Computed values

As measured, unstrained KMnCl3 (α, Pnma) has an ordered moment of 4.6 μB (for Mn). Within HSE06, cubic potassium manganese chloride ((111) biaxial strain, ε∥ = -3%, ε⊥ = 0) is found to have a maximum site-projected spin moment of 4.523 μ_B and an average of the two in-plane principal stresses (tension taken as positive) of -2.748 GPa. As measured, C4H12F4O2S2Sn2 (P-1) has a volume of 11.90 Å³/atom (100 K, diffraction). Within LDA, C4H12F4O2S2Sn2 in P-1, triclinic is found to have a mean atomic volume of 10 Å^3/atom. MnAl2 in P4/mmm, tetragonal was studied in r2SCAN, where its K0 equals 90 GPa. Within r2SCAN, ordered Cd0.5Zn0.5Se in P3m1, trigonal (-3.6% biaxial strain parallel to (0001)) is found to have an energy relative to the unstrained structure of 22.43 meV per atom and an average of the two in-plane principal stresses (tension taken as positive) of -3.932 GPa. Zr8Cu2FeNi in P422, tetragonal (under +1.8% shear between [001] and [110]) was studied in SevenNet-l3i5 (machine-learned potential), where its energy relative to the unstrained structure equals 0.306 meV per atom and its shear stress equals 0.287 GPa. Measurements on unstrained VPt3 (phase not stated) find an ordered moment of 1 μB (for V, 1.7 K, atomically ordered). D022 VPt3 (-1% uniaxial strain parallel to [001]) was studied in PBEsol, where its DOS near EF (about ±0.2 eV) equals 0.945 states/eV per atom, its mean Fermi velocity ⟨vF⟩ equals 3.020 10⁵ m/s, its spin polarisation of the electronic states near the Fermi level equals 24.70 %, its maximum site-projected spin moment equals 0.428 μ_B, its energy relative to the unstrained structure equals 1.072 meV per atom and its uniaxial tensile stress (negative in compression) equals -2.145 GPa. ordered Ge1.5Si0.5C3 in R3m, rhombohedral was studied in vdW-DF-cx (remark: doubtful: it includes the strain energy of another functional's geometry), where its ΔHf equals 0.8 eV atom⁻¹. Ru7Si2O12 in C2/c, monoclinic was studied in LDA, where its mean atomic volume equals 10 Å^3/atom. Within PET-OMAD-S (machine-learned potential), Ta12AlSi5C6 in P-62m (remark: without LO-TO splitting) is found to have an ω_max(Γ) of 671 cm⁻¹. Hf3Sn2O10 in R-3m, rhombohedral was studied in PET-OMat-S (machine-learned potential), where its mean atomic volume equals 11 Å^3/atom. Within LDA, YWO4 in Cmmm, orthorhombic is found to have a DOS near EF (about ±0.2 eV) of 0.445 states/eV per atom. Within PBEsol, Ag6ZnGa in P-6m2, hexagonal (3 GPa) is found to have a mean atomic volume of 16 Å^3/atom.